Computed values

orthorhombic copper germanate, under biaxial strain of -1% in the (001) plane; rVV10 (remark: not the ground state); atomic volume 12 Å³ per atom; vs expt.: unstrained CuGeO3 (Pmma): volume 11.98 Å³/atom (diffraction)
CrTiSiC3 in P3m1; MACE-MPA-0 (machine-learned potential); Hill-averaged shear modulus G_H 64.29 GPa; Young's modulus E in the Hill approximation 168.3 GPa; C11 256.2 GPa; C12 109.3 GPa; C13 82.03 GPa; C33 261.3 GPa
HgBe3S2Se2 in #25; HSE; formation energy -0.8 eV per atom
Zn2SnO4 in I-42m; GGA-PBEsol; calculated min. direct gap 1.039 eV
Hf2ZrRh in #123, uniaxial strain ε = -0.8% along [110]; HSE; atomic volume 20 Å³ per atom
MgP2 in #33; PET-OMAD-S (machine-learned potential); formation energy -0.4 eV per atom
Cs6Te2SeS in #143; GGA-PBEsol; calculated min. direct gap 1.587 eV
vanadium monoselenide in #187; GGA-PBEsol; atomic volume 15 Å³ per atom; vs expt.: VSe (P63/mmc): volume 16.59 Å³/atom (diffraction)
Ba2TlIO6 in #146, cell parameters taken from Sr2TlIO6; GGA-PBEsol (remark: without LO-TO splitting); top zone-centre optical mode 591 cm^-1
SrSc2SnO6 in R3, at 4 GPa; HSE06+BSE; n_BSE(589 nm) 2.082
SrCuBiTe3 in #11; GGA-PBEsol; formation energy -0.6 eV per atom
NbAlC in #129; LAK; calculated band gap 0.0 eV